First-principles data

Compound  Space group  System  lab value  Method  Remark  Result
Nb$_2$CSn MAX phase  -  neutral vacant Sn site, 32 atoms per supercell, pure elements as reference  -  PET-OMat-S (machine-learned potential)  -  E$_f$ 1.64 eV
monoclinic InGa$_3$N$_4$  Cm  -  -  DFT-PBEsol  -  cell volume per atom 12.3 Å3/atom
SnPtSe$_4$  -  freestanding sheet  -  DFT-HSE06  -  EA 4.54 eV
monoclinic Li$_2$N$_2$S$_3$O$_3$  C2  -  -  MACE-MPA-0 (machine-learned potential)  -  θ$_D$ from the mean sound velocity 313.7 K
wolfram (W)  -  (110)-cut slab, t ≈ 11 Å, outermost W atoms replaced with Nb  -  DFT-PBE  -  mean NN distance 2.752 angstrom; thickness between the outermost atoms 9.060 angstrom; distance from a substituent to the closest unsubstituted atom of the slab 2.787 angstrom
monoclinic Al$_3$Ga$_3$As$_4$Sb$_2$  Cm  -  -  PET-OMat-S (machine-learned potential)  -  ΔE$_f$ -0.30 eV/atom
orthorhombic GePb$_3$C$_3$Sn  Pmm2  -  -  DFT-r2SCAN  -  ΔE$_f$ 1.06 eV/atom
CoCu  P-6m2  (11-20) surface, 7.5 Å film  -  DFT-PBE  -  mean NN distance 2.404 angstrom; slab thickness between the outermost nuclei 6.261 angstrom; minimum atomic pair distance r$_{min}$ 2.337 angstrom
hexagonal Pt$_2$Sn$_3$  P6$_3$/mmc  Bi-for-Sn substitution (6-fold site), x_Bi = 16.7%  -  DFT-PBE  doubtful  density of electronic states g(E) within roughly 0.4 eV on either side of the Fermi level 0.390 states/eV per atom
In3AsSb2  P3m1  neutral In vacancy (next to 4 Sb), 24-atom cell, from the pure elements  -  PET-OMAD-S (machine-learned potential)  -  E$_f$ 2.12 eV
MgGeN2  P3m1  (11-20) surface, 9.6 Å film  -  RPBE  -  IP 4.43 eV
titanium monosilicide (TiSi)  -  (100)-cut slab, film thickness ~11 Å  -  DFT-r2SCAN  doubtful  density of electronic states g(E) within roughly 0.2 eV on either side of the Fermi level 0.550 states/eV per atom
monoclinic ZrTiN$_2$  C2/m  -  -  PET-MAD-S 1.6 (machine-learned potential)  -  cell volume per atom 10.9 Å3/atom
beta-GaSe  P63/mmc  sheet, 4 layers  GaSe (P-6m2): ionisation energy = 5.4 eV (ultraviolet photoemission in ultrahigh vacuum)  PBE+D3(BJ)  -  IP 5.24 eV
orthorhombic RuMo$_3$Si$_8$  Cmmm  -  -  PW91  -  density of electronic states g(E) within roughly 0.4 eV on either side of the Fermi level 0.335 states/eV per atom
monoclinic MgCd$_4$HgS$_6$  Cm  -  -  AM05  -  ΔE$_f$ -0.68 eV/atom